First-principles data

Q: What does HSE06 give for Sr5CaAs4P2 in Amm2?
A: The atomic volume is 29.2 A^3/atom.

Task: estimate the rVV10 result for HfZrTaS6 in P312.
Answer: atomic volume 21.7 A^3/atom

Task: estimate the Stillinger-Weber (force field) result for HgZn2Cd2STe4 in C2.
Answer: atomic volume 29.5 A^3/atom

Task: estimate the r²SCAN result for TiNi3Zn2 in P4/mmm.
Answer: atomic volume 12.1 A^3/atom

Q: What does r²SCAN give for Mg2Ni10As3P in C2?
A: The atomic volume is 12.9 A^3/atom.

Q: What does r²SCAN give for Cu2CdSiS2Se2 in P1?
A: The atomic volume is 20.7 A^3/atom.

Q: What does HSE06 give for ordered ScAs0.125P0.375Sb0.5 in I4/mmm?
A: The atomic volume is 22.3 A^3/atom.

Q: What does SevenNet-0 (machine-learned potential) give for CaAlSi in I41md?
A: The atomic volume is 22.2 A^3/atom.

Task: estimate the PET-MAD-S 1.6 (machine-learned potential) result for Ag2CuIn4 in C2/m.
Answer: atomic volume 21.1 A^3/atom

Task: estimate the HSE06 result for Ruddlesden-Popper Sr2SnO4 in I4/mmm.
Answer: atomic volume 14.8 A^3/atom

Q: What does r²SCAN give for Ta2W in Cmcm?
A: The atomic volume is 17.2 A^3/atom.

When SrNbO3 (Pnma) is measured, the volume is 13.07 Å³/atom (diffraction).
Q: What does r²SCAN give for SrNbO3 in R-3c?
A: The atomic volume is 13.1 A^3/atom.

Task: estimate the MACE-MPA-0 (machine-learned potential) result for WNbVCrC3 in Pm.
Answer: atomic volume 10.7 A^3/atom

When Ni (Fm-3m) is measured, the volume is 10.94 Å³/atom (diffraction).
Task: estimate the PBEsol result for Ni in Fm-3m.
Answer: atomic volume 10.4 A^3/atom

Task: estimate the SevenNet-0 (machine-learned potential) result for AgCuF6 in R-3.
Answer: atomic volume 14.8 A^3/atom

Q: What does optPBE-vdW give for ordered InP0.25As0.25Sb0.5 in Amm2?
A: The atomic volume is 32.5 A^3/atom.